Computed values

shandite Co3Sn2S2 was studied in GGA-PBEsol, where its V/N equals 15.0 Å3/atom. In the lab, Co3Sn2S2 (R-3m) shows a volume of 15.54 Å³/atom (diffraction).
Ga5InP4Sb2 in Pmm2 was studied in PET-OMat-S (machine-learned potential), where its E_form equals -0.25 eV/atom.
In3Ag2Co2Sb3 in P3m1 was studied in PBEsol+DMFT, where its largest paramagnetic-state d-shell local moment at long times equals 0.181 μ_B, its maximum equal-time d-shell moment equals 1.364 μ_B and its quasiparticle mass enhancement equals 1.233.
Within HSE12, NaSr2Ca2B3N6 in Fmmm is found to have a calculated smallest direct gap of 4.352 eV and a hole effective mass (harmonic mean over directions) of 0.752 m_0.
Within rMS-RPBEl, MgAg2ZrSe4 in I-4 (+3.6% biaxial strain in the (001) plane) is found to have a hole effective mass (harmonic mean over directions) of 1.138 m_0.
Within DFT-LDA, TaC in P63/mmc is found to have a V/N of 12.6 Å3/atom. Experiment gives TaC (Fm-3m) a volume of 11.04 Å³/atom (diffraction).
Within PBEsol+DMFT, NiAuIn4 in P4/mmm is found to have a largest paramagnetic-state d-shell local moment at long times of 0.036 μ_B, a maximum equal-time d-shell moment of 0.950 μ_B and a quasiparticle mass enhancement of 1.076.
ZrFe5B2 in Immm (no spin) was studied in GGA-PBEsol, where its density of states within about 0.2 eV of the Fermi energy equals 1.587 states/eV per atom and its E − EFM (reference started ferromagnetic) equals 170.2 meV per Fe atom.
Within DFT-LDA, UNiP2 in P4/nmm (+1.5% biaxial strain in the (001) plane, other dimensions held) is found to have a density of states within about 0.2 eV of the Fermi energy of 1.400 states/eV per atom, a near-EF spin polarization of 65.28 % and a largest on-site spin moment of 1.002 μ_B.
ordered Mg0.75Zn0.25S in P-43m was studied in GGA-PBEsol, where its calculated Eg equals 2.87 eV.
nickel gallium sulfide (NiGa2S4) in C2/m (-1.5% biaxial strain in the (001) plane) was studied in rev-vdW-DF2, where its distance from gallium to the furthest atom in its first coordination sphere equals 2.327 angstrom and its strain perpendicular to the (001) plane equals 0.857 %.
Within GGA-PBEsol, HfCr2N in Immm (remark: doubtful) is found to have an E_form of -0.43 eV/atom.
ordered CsAl0.5Ga0.5C2O6 in P-1 (+1% uniaxial strain along [100]) was studied in HSE06 hybrid DFT, where its onset energy of strong light absorption (abs. coeff. 10/μm) equals 7.149 eV, its R at 589 nm equals 5.534 %, its refractive index at a wavelength of 589 nm equals 1.615, its k (589 nm) equals 0.000, its refractive index at a wavelength of 193 nm equals 1.856 and its k (193 nm) equals 0.012.
Mo4Co2NiPt in Pmm2 was studied in r2SCAN+rVV10 (remark: doubtful: it includes the strain energy of another functional's geometry), where its E_form equals 0.02 eV/atom.
Within MACE-MPA-0 (machine-learned potential), Ce2S2Te in I4/mmm is found to have an elastic constant C44 of 0.46 GPa and a VRH Poisson's ratio of 0.391.
Within r2SCAN meta-GGA, Ag5Se2Cl in C2/m (+2.4% biaxial strain in the (001) plane) is found to have an electron effective mass m* of 0.23 m_0.
K4PtP2 in R-3m was studied in PET-OMat-S (machine-learned potential), where its V/N equals 34.6 Å3/atom.
NiCo2Ir2ZnGa2 in P4mm was studied in BEEF-vdW, where its net spin moment equals 0.33 μB per atom.
MoPd3 in R-3m was studied in MACE-MPA-0 (machine-learned potential), where its E_form equals -0.06 eV/atom.
Ca2N2Br in C2/c (on the lattice of Ca2N2I) was studied in GGA-PBEsol, where its density of states within about 0.2 eV of the Fermi energy equals 0.411 states/eV per atom.
LaPtSbO6 in P-31m was studied in GGA-PBEsol, where its E_form equals -1.83 eV/atom.
Within GGA-PBEsol, MoIr2Co in Ama2 (+3% uniaxial strain along [100]) is found to have a V/N of 13.5 Å3/atom.
Within rev-vdW-DF2, ordered Cd0.375Hg0.625O in P1 (at 4 GPa) is found to have an electron effective mass m* of 2.61 m_0.
Within GGA-PBEsol, ordered Y3Sc0.5Ga0.5N4 in P2/m (+3% biaxial strain in the (001) plane) is found to have a calculated Eg of 0.21 eV.
NiO2 in I41/amd was studied in PBEsol+DMFT, where its largest paramagnetic-state d-shell local moment at long times equals 0.074 μ_B, its maximum equal-time d-shell moment equals 1.261 μ_B and its quasiparticle mass enhancement equals 1.199.
C7H4BrNO in P21 was studied in evGW0@r2SCAN, where its calculated Eg equals 5.46 eV.
Within r2SCAN meta-GGA, CoPt3GeSi3 in Pm (-0.8% biaxial strain in the (010) plane) is found to have a unit-cell parameter a of 5.376 angstrom, a cell length b of 3.592 angstrom, a unit-cell parameter c of 5.963 angstrom, a theoretical density of 11.55 g/cc, an average distance from each atom to its closest neighbor of 2.357 angstrom and a min. Co–1NN distance of 2.319 angstrom.
TiCo4Pt in F-43m (-1.5% biaxial strain in the (111) plane, other dimensions held) was studied in GGA-PBEsol, where its density of states within about 0.2 eV of the Fermi energy equals 1.526 states/eV per atom, its near-EF spin polarization equals -66.17 %, its largest on-site spin moment equals 1.377 μ_B, its MAE (positive for easy axis) equals 0.053 meV/atom, its magnetocrystalline anisotropy constant K (K > 0 for an easy axis) equals 0.740 MJ/m³ and its orbital part of the moment on the most strongly magnetic element equals 0.048 μ_B.
Within MS0, IrGa in R-3m is found to have an E_form of -0.27 eV/atom. In experiments on IrGa (Pm-3m), the formation enthalpy is -86.6 kJ/mol (give or take 0.019, by direct synthesis calorimetry).
Pt4AuNi5 in P4/mmm was studied in DFT-LDA (remark: doubtful), where its transverse elastic wave velocity in the polycrystal equals 2.363 km/s and its Debye temperature from elastic wave velocities equals 338.8 K.
Within PET-MAD-S 1.6 (machine-learned potential), TiNi2Pt in P4/mmm (-3% biaxial strain in the (001) plane) is found to have a V/N of 12.3 Å3/atom.
Within r2SCAN+rVV10, Sc2CF2 in P-3m1 (remark: doubtful) is found to have a hole effective mass (harmonic mean over directions) of 1.072 m_0, an elastic constant C33 of 60.05 GPa, a VRH Poisson's ratio of 0.210 and a vL (polycrystal) of 6.752 km/s.